* Li4CrCl6F (space group R3m): r2SCAN+U compression modulus 23 GPa
* SrCaTl (space group Pnma): r²SCAN compression modulus 25 GPa
* Zr6CuPb2 (space group P-62m): r²SCAN compression modulus 109 GPa
* YbAuIn (space group P-62m): r²SCAN compression modulus 74 GPa
* HgMn2Te4 (space group Fd-3m): r²SCAN compression modulus 47 GPa
* Sn(PO4)F (space group Pnma): r²SCAN compression modulus 66 GPa
* CeCdIn (space group P-3m1): r²SCAN compression modulus 54 GPa
* CuTiVS4 (space group Pmma): r²SCAN compression modulus 98 GPa
* CsTlCaO3 (space group C2/c): r²SCAN compression modulus 74 GPa
* CdSe (space group P63mc): r²SCAN compression modulus 52 GPa; vs lab value: CdSe (wurtzite, P63mc): bulk modulus = 53 GPa
* YNiC (space group P42/mmc): r²SCAN compression modulus 144 GPa
* ordered Ge0.125Si0.875 (space group P-43m): r²SCAN compression modulus 94 GPa
* orthorhombic MoF6: r2SCAN+rVV10 compression modulus 15 GPa
* TmSc2Bi (space group P4/mmm): r²SCAN compression modulus 59 GPa
* MoAlGe (space group Fdd2): r²SCAN compression modulus 175 GPa
* Ra4OF6 (space group P42/nmc): r²SCAN compression modulus 51 GPa
* Sr2P2Se6 (space group P21/c): r2SCAN+rVV10 compression modulus 33 GPa
* GaZr3N4 (space group Pm-3m): r²SCAN compression modulus 235 GPa
* Y2Ni2Hg (space group Immm): r²SCAN compression modulus 95 GPa
* Gd2HfO5 (space group Cmcm): r²SCAN compression modulus 148 GPa
* Ga5P3Te3 (space group Pmm2): r²SCAN compression modulus 56 GPa
* Cu5Sn2Te7 (space group C2): r²SCAN compression modulus 54 GPa
* VB2O4 (space group C2/c): r2SCAN+U compression modulus 203 GPa
* Zr5CdPb3 (space group P63/mcm): r²SCAN compression modulus 105 GPa